Task: estimate the BEEF-vdW result for ordered ZrS$_{0.25}$Se$_{1.75}$ [P3m1].
Answer: volume 28 Å³ per atom

Q: What does GGA-PBEsol give for SrMg$_{2}$TeO$_{6}$ [R$\bar{3}$]?
A: The volume is 13 Å³ per atom.

Q: What does r²SCAN give for Ni$_{7}$Ge [Fm$\bar{3}$m] (+1.2% (001) biaxial strain)?
A: The volume is 11 Å³ per atom.

Q: What does r²SCAN give for MoN2 [P63/mmc] (+2.4% uniaxial strain along [11-20])?
A: The volume is 10 Å³ per atom.

Q: What does TM give for HfSn2 [Cmcm]?
A: The volume is 22 Å³ per atom.

Q: What does EAM (force field) give for TiPd$_{7}$ [I4/mmm]?
A: The volume is 15 Å³ per atom.

Task: estimate the HSEsol result for HgPb$_{3}$S$_{3}$Se [Pmmm].
Answer: volume 25 Å³ per atom

In experiments on BaAgP (P63/mmc), the volume is 25.76 Å³/atom (diffraction).
Task: estimate the GGA-PBEsol result for BaAgP [P$\bar{6}$m2].
Answer: volume 25 Å³ per atom

Task: estimate the GGA-PBEsol result for Sr$_{2}$Sc$_{2}$O$_{5}$ [C2/m] (under 10 GPa).
Answer: volume 13 Å³ per atom

Q: What does GGA-PBEsol give for Ti$_{3}$InN [Pmmm]?
A: The volume is 15 Å³ per atom.

Task: estimate the GGA-PBEsol result for YCuNiP2 [I-4m2].
Answer: volume 14 Å³ per atom

Task: estimate the r²SCAN+SOC result for Cs$_{3}$K$_{2}$AgSb$_{2}$ [R$\bar{3}$m] (-4.5% (0001) biaxial strain).
Answer: volume 39 Å³ per atom

Measurements on BaZnO2 (P3121) find a volume of 17.00 Å³/atom (diffraction).
Q: What does PBEsol0 give for BaZnO2 [P3121]?
A: The volume is 16 Å³ per atom.

Task: estimate the HISS result for ZrNb4VN6 [R3].
Answer: volume 10 Å³ per atom

Task: estimate the r²SCAN+SOC result for HfTi5Mo2Ga4 [C2/m] (+2.4% biaxial strain in the (001) plane).
Answer: volume 17 Å³ per atom

Q: What does HSE give for V$_{2}$TaSn [Cmcm]?
A: The volume is 16 Å³ per atom.

Q: What does PET-MAD-S 1.6 (machine-learned potential) give for ordered Ge$_{0.5}$Sn$_{2.5}$C [Pmm2]?
A: The volume is 24 Å³ per atom.

Q: What does GGA-PBEsol give for Ba2HoSbO6 [Fm-3m] (-3% biaxial strain in the (001) plane) (remark: not the ground state)?
A: The volume is 14 Å³ per atom.

Q: What does MACE-MPA-0 (machine-learned potential) give for Sr$_{2}$CN$_{2}$ClBr [Cm]?
A: The volume is 23 Å³ per atom.

Task: estimate the GGA-PBEsol result for Cu$_{2}$Ga$_{2}$Al [P$\bar{3}$m1].
Answer: volume 15 Å³ per atom

Experimentally, AlTaO4 (C2/m) has a volume of 11.73 Å³/atom (diffraction).
Task: estimate the BEEF-vdW result for AlTaO$_{4}$ [C2/m].
Answer: volume 12 Å³ per atom

Task: estimate the HSE03 result for IrCoZnGa [F$\bar{4}$3m].
Answer: volume 13 Å³ per atom

Q: What does N12 give for Pb$_{5}$Sn$_{3}$ [R3m]?
A: The volume is 40 Å³ per atom.

Task: estimate the GGA-PBEsol result for Cu$_{2}$HgBr$_{2}$I$_{2}$ [P1].
Answer: volume 30 Å³ per atom

Task: estimate the HSEsol result for CaPdAu$_{6}$ [I4/mmm].
Answer: volume 17 Å³ per atom

Q: What does GGA-PBEsol give for KNaTa$_{2}$O$_{6}$ [Fm$\bar{3}$m] (-4.5% (001) biaxial strain)?
A: The volume is 12 Å³ per atom.

Task: estimate the OFR2 result for Ca2PtAu [Fm-3m].
Answer: volume 22 Å³ per atom

Task: estimate the MACE-MPA-0 (machine-learned potential) result for ScNb$_{2}$Mn$_{3}$ [P4/mmm] (under 4 GPa).
Answer: volume 15 Å³ per atom

Task: estimate the SevenNet-0 (machine-learned potential) result for GaPO$_{2}$S$_{2}$ [P1].
Answer: volume 20 Å³ per atom

Task: estimate the r²SCAN result for ordered Mg$_{0.5}$Zn$_{0.5}$S [Cm].
Answer: volume 21 Å³ per atom

In experiments on CeScSi (I4/mmm), the volume is 24.26 Å³/atom (diffraction).
Task: estimate the r²SCAN result for CeScSi [I4/mmm] (remark: doubtful: the cell isn't fully relaxed).
Answer: volume 25 Å³ per atom

Q: What does LDA give for ScBrI$_{2}$ [Cm]?
A: The volume is 39 Å³ per atom.